When Co2NiSi2 (R3m) is calculated with AM05 (remark: doubtful: it includes the strain energy of another functional's geometry), the E_f is -0.6 eV per atom.
Measurements on Co0.25Pt0.75 (Pm-3m) find a saturation moment per atom of 0.7 μB. We ran DFT (r2SCAN) on Pt3Co (P4/nmm, no. 129) and found that its magnetic moment is 0.7 μ_B/atom.
We ran HSEsol on In2CS (I-42d, no. 122) and found that its calculated lowest direct band-gap energy E_dir is 1.540 eV and its harmonic mean of the directional hole effective masses is 0.256 m0.
When Cu4Co5Ge2Sb (P3m1, no. 156) is calculated with DFT (PBEsol), the ρ_calc is 9.396 g/cm3, the mean nearest-neighbor separation is 2.431 angstrom, the unit-cell parameter a is 4.010 angstrom, the cell parameter along the c axis is 10.35 angstrom and the mean first-shell distance at the Co site is 2.631 angstrom.
We ran DFT (LDA) on ZrNiGeAs (P4/nmm, no. 129) and found that its calculated E_gap is 0.0 eV.
We ran DFT (r2SCAN) on BiGaCd2O6 (R3, no. 146) and found that its E_f is -1.4 eV per atom.
We ran hybrid DFT (HSE06) on YZnAl (P63/mmc) (remark: doubtful: the average over energy may be far from the value at the Fermi level itself, and can even change the other way) and found that its electronic DOS in a window of about ±0.2 eV centered on the Fermi energy is 0.401 states/eV per atom.
When AlNi5 (P4/mmm, no. 123) is calculated with DFT (LDA), the magnetic moment is 0.2 μ_B/atom.
We ran r²SCAN+rVV10 on Pb2Al6Mn (P-62m, no. 189) and found that its magnetic moment is 0.1 μ_B/atom.
When Mo5Ge3 (I4/mcm) is calculated with vdW-DF3-opt2, the electronic DOS in a window of about ±0.4 eV centered on the Fermi energy is 0.690 states/eV per atom.
We ran DFT (r2SCAN) on Sb2RuFeO6 (Cm, no. 8) (uniaxial [100] strain of -4.5%, laterally clamped) and found that its mean nearest-neighbor separation is 1.972 angstrom, its shortest Ru–neighbor distance in the first coordination shell is 1.990 angstrom and its longest Ru bond length in the first coordination shell is 2.083 angstrom.
We ran PET-OMat-S+D3(BJ) (machine-learned potential) on WSSe (P3m1, no. 156) (under biaxial strain of +0.75% in the (0001) plane) and found that its average volume per atom is 19 Å3/atom.
We ran DFT (r2SCAN) on AlCuSTe (Pmm2, no. 25) and found that its average volume per atom is 22 Å3/atom.
When PtNi3Ba2P8 (P-4m2, no. 115) is calculated with DFT (PBEsol), the E_f is -0.7 eV per atom.
When Fe3Co3PdNi5 (Pmm2) (at 12 GPa) is calculated with PET-OMat-S (machine-learned potential), the average volume per atom is 11 Å3/atom.
When Al2InAs3 (Cmc21) (-0.75% uniaxial strain along [001]) is calculated with hybrid DFT (HSE06), the unit-cell parameter a is 12.32 angstrom, the cell parameter along the b axis is 7.119 angstrom, the cell parameter along the c axis is 6.691 angstrom, the ρ_calc is 4.453 g/cm3, the mean nearest-neighbor separation is 2.484 angstrom and the shortest In–neighbor distance in the first coordination shell is 2.630 angstrom.